As measured, BaCu2SnSe4 (Ama2) has a band gap of 1.72 eV (powder).
Task: estimate the HSEsol result for orthorhombic BaCu2SnSe4 (CBTSe) (Ama2, No. 40).
Answer: calculated band gap Eg 1.6 eV

Task: estimate the r²SCAN+rVV10 result for monoclinic TiTaTe4 (P2/c, No. 13).
Answer: density 7.47 g/cm³, E_hull (compound itself excluded from the hull) 20 meV atom⁻¹, cohesive energy per atom 4.49 eV per atom and Fermi-level density of states 0.60 per eV per atom